As measured, KI (Fm-3m) has a zone-centre LO phonon of 139 cm⁻¹ (rock-salt, single crystal, from assignment of second-order Raman spectra). r²SCAN0 predicts that rock-salt potassium iodide has a highest zone-centre mode frequency (LO/TO splitting included) of 137 cm-1 and an ωLO(q → 0) of 137 cm-1.

SCAN gives Cr5Ge3 (I4/mcm) a Cr spin moment of 2.90 μB.

DFT-PBE predicts that wolframite-type magnesium tungstate (P2/c, monoclinic) (remark: the highest polar mode's) has a transverse optical phonon frequency at the Γ point of 837 cm-1.

BEEF-vdW, with its ensemble's spread predicts that ZrIrSn (P-62c) has an E_form of -0.7 eV per atom.

PBE+D3 gives corundum-type rhodium(III) oxide a V/N of 11 A^3/atom.

BEEF-vdW predicts that wolframite InTaO4 (P2/c) has an isotropic shear modulus of 67.3 GPa, an isotropic modulus of elasticity E of 177 GPa, an isotropic Poisson ratio ν of 0.319, an elastic stiffness c11 of 237 GPa, an elastic stiffness c12 of 130 GPa and an elastic stiffness c13 of 132 GPa.

In experiments on CrBr3 (R-3), the volume is 25.74 Å³/atom (diffraction). r²SCAN0 predicts that rhombohedral chromium tribromide has a V/N of 28 A^3/atom.

As measured, Si (Fd-3m) has a shear modulus of 68.1 GPa (isotropic-solid value), a Young's modulus of 179 GPa, a Poisson's ratio of 0.27 (298 K), a C11 of 167.4 GPa (single crystal, 298 K), a C12 of 64.98 GPa and a C13 of 63.9 GPa (single crystal, literature standard; sample axes, axes 1 and 2 not cube axes). AM05 predicts that silicon-I has an isotropic shear modulus of 62.1 GPa, an isotropic modulus of elasticity E of 152 GPa, an isotropic Poisson ratio ν of 0.226, an elastic stiffness c11 of 156 GPa, an elastic stiffness c12 of 60.7 GPa and an elastic stiffness c13 of 60.7 GPa.

In the lab, USi3 (Pm-3m) shows a formation enthalpy of -0.3339 eV/atom (tellurium reaction calorimetry). PBE+D3 gives cubic USi3 (uranium trisilicide) (Pm-3m, cubic) an E_form of -0.5 eV per atom.

DFT-PBEsol gives cubic Bi12TiO20 (I23, cubic) an E_form of -1.4 eV per atom.

In the lab, GaV4Se8 (F-43m) shows a band gap of 0.17 eV (cubic lacunar spinel, single crystal, 300 K, infrared reflectivity). HSEsol gives lacunar spinel GaV4Se8 (F-43m, cubic) a theoretical direct band gap of 0.71 eV.

When Li4GeS4 (Pnma) is measured, the band gap is 4.13 eV (orthorhombic). HISS predicts that Li4GeS4 (Pnma) (on the r2SCAN structure) has a theoretical direct band gap of 4.14 eV.

revPBE+D3 gives kesterite-type copper zinc germanium selenide an E_form of -0.3 eV per atom.

BLYP predicts that orthorhombic samarium aluminate has an ε∞ of 4.24.

HSE06+D3 gives monoclinic CsSbS2 (P21/c, monoclinic) a theoretical band gap Eg of 2.7 eV.

In experiments on CaO (Fm-3m), the smallest direct gap is 6.88 eV (NaCl structure, 2 K, at X). PBE0 gives rock-salt calcium oxide (on the r2SCAN structure) a theoretical direct band gap of 6.48 eV.

B3LYP predicts that Ca5(BO3)3F (Cm) (on the r2SCAN structure) has a theoretical direct band gap of 6.39 eV.

Measurements on MgSiO3 (R-3) find a volume of 8.75 Å³/atom (diffraction). RPBE predicts that akimotoite (MgSiO3) (R-3) has a V/N of 9 A^3/atom.

HSEsol predicts that LuMnO3 (P63cm) has an isotropic shear modulus of 85.8 GPa, an isotropic modulus of elasticity E of 223 GPa, an isotropic Poisson ratio ν of 0.302, an elastic stiffness c11 of 256 GPa, an elastic stiffness c12 of 132 GPa and an elastic stiffness c13 of 140 GPa.

r²SCAN+rVV10, corrected for spin-orbit coupling gives cubic Au2HfAl (Fm-3m, cubic) an E_form of -0.5 eV per atom.

r²SCANh predicts that orthorhombic BaV2O6·H2O (P212121, orthorhombic) has an E_form of -2.4 eV per atom.

r²SCAN with independent particles and HSE06's gap, where absorption reaches 1 per μm gives YNiSb (F-43m) (on the r2SCAN structure) (remark: by direct transitions alone, 1.06 eV above the indirect gap) a theoretical optical bandgap of 1.50 eV.

As measured, KF (Fm-3m) has a band gap of 10.8 eV. r²SCAN0 predicts that cubic KF (potassium fluoride) (Fm-3m, cubic) has a theoretical band gap Eg of 9.5 eV.

In experiments on Ag2GeS3 (Cmc21), a = 11.791, b = 7.079, c = 6.344 Å (diffraction, on the paper's own axes). r²SCAN+D3 gives orthorhombic Ag2GeS3 (Cmc21, orthorhombic) an a of 11.685 Å, a b lattice parameter of 7.013 Å and a cell length c of 6.417 Å.